{"formula": "orthorhombic titanium orthosilicate (TiSiO₄)", "sg": "#65", "xc": "r²SCAN", "calculated smallest valence-to-conduction band gap at the same k-point [eV]": 1.485}
{"formula": "orthorhombic ordered In₀.₂Ga₀.₂Al₀.₆P", "sg": "#44", "case": "(001) in-plane biaxial strain of -1%", "xc": "HISS", "calculated smallest valence-to-conduction band gap at the same k-point [eV]": 2.647}
{"formula": "hexagonal barium aluminate (BaAl₂O₄)", "sg": "#182", "case": "uniaxial [0001] strain of +3%", "xc": "HSE06", "calculated smallest valence-to-conduction band gap at the same k-point [eV]": 5.735, "E_strain [meV atom⁻¹]": 7.966, "uniaxial stress (+ tensile, − compressive) [GPa]": 5.818, "experimental value": "BaAl2O4 (P63): optical gap 6.5 eV (roughly, at 10 K, by ultraviolet excitation spectroscopy, on a powder)"}
{"formula": "rhombohedral ordered Cd₀.₇₅Hg₀.₂₅S₀.₅Se₀.₅", "sg": "#160", "case": "(101̄0) in-plane biaxial strain of +1%", "xc": "TASK", "calculated smallest valence-to-conduction band gap at the same k-point [eV]": 1.208}
{"formula": "tetragonal yttrium orthovanadate (YVO₄)", "sg": "#88", "case": "at the lattice parameters of ScVO₄", "xc": "HSE03", "calculated smallest valence-to-conduction band gap at the same k-point [eV]": 4.165, "experimental value": "unstrained YVO4 (zircon, I41/amd): band gap 3.8 eV (single crystal, optical absorption and reflectance)"}
{"formula": "monoclinic HfSnPt₂Se₈ (hafnium tin platinum selenide)", "sg": "#10", "case": "uniaxial [100] strain of -1.2%", "xc": "HSE06+D3(BJ)", "calculated smallest valence-to-conduction band gap at the same k-point [eV]": 0.973, "E_strain [meV atom⁻¹]": 1.014, "uniaxial stress (+ tensile, − compressive) [GPa]": -1.241}
{"formula": "rhombohedral CsAcOSe", "sg": "#160", "xc": "r²SCAN", "calculated smallest valence-to-conduction band gap at the same k-point [eV]": 2.269}
{"formula": "tetragonal ordered Mg₀.₂Cd₀.₈O", "sg": "#82", "case": "uniaxial [001] strain of -2.25%, laterally clamped", "xc": "HSE06", "calculated smallest valence-to-conduction band gap at the same k-point [eV]": 1.662, "E_strain [meV atom⁻¹]": 3.096, "uniaxial stress (+ tensile, − compressive) [GPa]": -2.898}
{"formula": "zinc-blende cadmium sulfide", "sg": "#216", "case": "strained +3% in shear between [110] and [001]", "xc": "HSE06", "calculated smallest valence-to-conduction band gap at the same k-point [eV]": 2.063, "experimental value": "unstrained CdS (zincblende, F-43m): band gap 2.4 eV (300 K, direct)"}
{"formula": "tetragonal ordered Ga₀.₅Al₀.₅N", "sg": "#115", "case": "(001) in-plane biaxial strain of +0.8%", "xc": "WC", "calculated smallest valence-to-conduction band gap at the same k-point [eV]": 2.805}
{"formula": "ScSi2NbO8", "sg": "I-4", "xc": "SCAN+rVV10", "calculated smallest valence-to-conduction band gap at the same k-point [eV]": 3.270}
{"formula": "trigonal InAl₂As₂Sb", "sg": "#156", "xc": "GW (G0W0 from HSE06)", "calculated smallest valence-to-conduction band gap at the same k-point [eV]": 1.431}
{"formula": "tetragonal AgCuHgSnS₄", "sg": "#82", "case": "ε_biax = +1.5% in the (100) plane, all other strains zero", "xc": "HSE06", "calculated smallest valence-to-conduction band gap at the same k-point [eV]": 0.778, "E_strain [meV atom⁻¹]": 3.995, "average in-plane stress (σ_xx + σ_yy)/2 (tensile > 0) [GPa]": 1.804}
{"formula": "CaZn2S2Te", "sg": "P3m1", "xc": "GLLB-SC", "calculated smallest valence-to-conduction band gap at the same k-point [eV]": 1.101}
{"formula": "rhombohedral Al₇P₃As₂Sb₂", "sg": "#160", "case": "at the lattice parameters of Ga₇P₃As₂Sb₂", "xc": "AK13", "calculated smallest valence-to-conduction band gap at the same k-point [eV]": 1.558}
{"formula": "orthorhombic K₂Li₄BiSb (potassium lithium bismuth antimonide)", "sg": "#25", "xc": "r2SCAN+SOC", "calculated smallest valence-to-conduction band gap at the same k-point [eV]": 0.845}